1. wurtzite InP: DFT-HSE06 calculated lowest direct bandgap 1.42 eV; vs lab value: InP (P63mc): band gap = 1.42 eV (nanostructure, 300 K, photoluminescence)